C8H7CuO2S (Pc): calculated and measured properties

Volume: calculated: r²SCAN+rVV10 9.87 Å³/atom | lab: 10.53 Å³/atom (293 K, diffraction)